First-principles data

[r²SCAN] TiP-type ZrAs (P63/mmc), started as P63/mmc: density of states within about 0.2 eV of the Fermi level = 0.323 states/eV per atom
[WC] Sb2SeTe2, sheet, +1.5% uniaxial strain along a shortest lattice vector (remark: doubtful): ionization energy = 5.03 eV
[r²SCAN] In2AsSb (P3m1, No. 156), under 3 GPa (remark: without LO-TO splitting): highest zone-center phonon frequency = 219 cm-1
[r²SCAN] ScAlN2 (R-3m, No. 166): calculated band gap = 1.16 eV
[GGA-PBE] TiSiC2 (P3m1, No. 156), -1% biaxial strain parallel to (0001): energy relative to the unstrained cell = 2.370 meV/atom, mean in-plane stress, positive in tension = -3.225 GPa
[HSE06+D3(BJ)-ATM] NaLaZr2O6 (P4/mmm, No. 123), under 16 GPa: calculated smallest direct gap = 4.971 eV
[r²SCAN] PdPtTe2 (P-3m1, No. 164): density of states within about 0.2 eV of the Fermi level = 0.483 states/eV per atom, mean Fermi velocity = 5.737 10⁵ m/s
[GGA-PBEsol] InBN2 (R3m, No. 160): lowest optical phonon at the zone centre (negative if imaginary) = 160.2 cm⁻¹
[PET-OMat-S (machine-learned potential)] MgCd3Hg3Te7 (R3m, No. 160), +2% biaxial (0001) strain at constant perpendicular cell length: energy relative to the unstrained cell = 6.980 meV/atom, mean in-plane stress, positive in tension = 1.484 GPa
[PW91] Na2HgO2 (I4/mmm, No. 139), +2.4% biaxial strain parallel to (001): calculated band gap = 1.75 eV
[HSEsol] Ga2PSb (P-4m2), +3% biaxial strain in the (001) plane: calculated smallest direct gap = 0.678 eV
[GGA-PBEsol] IrRh2Co9 (P-62m), +2.25% biaxial strain in the (0001) plane (remark: doubtful: the average over energy may be far from the value at the Fermi level itself, and can even change the other way): density of states within about 0.4 eV of the Fermi level = 1.184 states/eV per atom
[GGA-PBEsol] Eu2AgCuAs2 (P-6m2, No. 187): density = 8.160 g/cm³, mean distance to the nearest neighbour = 2.714 Å, lattice constant a = 4.322 Å, lattice constant c = 7.865 Å, mean distance from the As site to its 3 nearest neighbours = 2.495 Å
[SevenNet-0 (machine-learned potential)] Hf4CN2 (I4/mmm): shear modulus (Hill average) = 84.20 GPa, Young's modulus (Hill average) = 222.6 GPa, elastic constant C11 = 395.3 GPa, elastic constant C12 = 132.1 GPa, elastic constant C13 = 122.5 GPa, elastic constant C33 = 336.1 GPa
[GGA-PBEsol] L21 CrFe2Al: lattice constant a = 5.596 Å, density = 7.227 g/cm³, mean distance to the nearest neighbour = 2.423 Å; vs lab value: a = 5.791 Å (295 K, powder X-ray diffraction)
[PET-OMat-S (machine-learned potential)] CoAg (P-6m2, No. 187): volume = 14.6 Å³/atom